Computed values

- GeMnNa$_2$O$_4$ in Pc: r2SCAN theoretical band gap E$_g$ 1.81 eV
- In$_3$PTe$_3$ in R3m: HSE06 theoretical band gap E$_g$ 1.62 eV
- GaLuO$_4$Zn in R3m: r2SCAN0 theoretical band gap E$_g$ 5.24 eV
- GeSbTe$_3$ in R3m: vdW-DF-cx theoretical band gap E$_g$ 0.00 eV
- Cr3Si-type GeV$_3$: PBEsol theoretical band gap E$_g$ 0.00 eV [experiment: band gap = 0 eV (A15, a metal, no gap)]
- monoclinic AgO: HSE06 theoretical band gap E$_g$ 1.07 eV [experiment: band gap = 1.1 eV (upper end of a quoted experimental range)]
- Hg2BeTe3 in Cmc21: HSE06 theoretical band gap E$_g$ 1.21 eV
- LuMoO$_4$ in C2/c: r2SCAN+rVV10 theoretical band gap E$_g$ 0.13 eV
- Ca$_2$Ga$_2$H$_2$O$_8$Si in I$\bar{4}$2m: HSE06 theoretical band gap E$_g$ 5.54 eV
- SrGa2O4 in Pnma: HSE06 theoretical band gap E$_g$ 4.68 eV [experiment: SrGa2O4 (phase not stated): optical gap = 4.7 eV (optical absorption)]
- O$_2$Sr in Immm: DD-r2SCANH with spin-orbit coupling theoretical band gap E$_g$ 6.21 eV
- wurtzite-derived N$_3$PZn$_2$: DD-RSH-CAM with spin-orbit coupling theoretical band gap E$_g$ 4.77 eV [experiment: optical gap = 3.7 eV (at an unstated temperature, by diffuse reflectance spectroscopy, on a powder)]
- Be5Te3Se2 in C2: r2SCAN theoretical band gap E$_g$ 2.52 eV
- Bi$_4$La$_2$O$_9$ in C2: HSE06 theoretical band gap E$_g$ 2.66 eV
- AlAsSeZn in Pmm2: an optimally tuned hybrid with spin-orbit coupling theoretical band gap E$_g$ 2.23 eV
- O$_4$TeZn in Pbcn: G0W0 with spin-orbit coupling theoretical band gap E$_g$ 3.62 eV
- chalcopyrite AgAlS$_2$: HSE06 theoretical band gap E$_g$ 3.14 eV [experiment: band gap = 3.13 eV (chalcopyrite)]
- Fe$_5$Na$_{17}$O$_{16}$ in Cm: r2SCAN+U theoretical band gap E$_g$ 2.19 eV
- ullmannite (NiSSb): r2SCAN theoretical band gap E$_g$ 0.00 eV [experiment: band gap = 0 eV (metallic, no gap)]
- monoclinic ErHO$_2$: r2SCAN+rVV10 (remark: 4f levels left out) theoretical band gap E$_g$ 4.66 eV
- Ruddlesden-Popper O$_4$Sr$_2$Ti in I4/mmm: DD-RSH-CAM with spin-orbit coupling theoretical band gap E$_g$ 4.84 eV [experiment: band gap = 3.25 eV (powder, photoelectrochemical photocurrent spectrum)]
- ordered Cs$_{0.5}$Li$_{0.5}$Br$_{0.5}$Cl$_{0.5}$ in P4/nmm: r2SCAN+rVV10 theoretical band gap E$_g$ 5.60 eV
- SnTe$_2$ in I$\bar{4}$2d: G0W0 with spin-orbit coupling theoretical band gap E$_g$ 0.62 eV
- AlMgNO in Pca2$_1$: HSE06 theoretical band gap E$_g$ 4.34 eV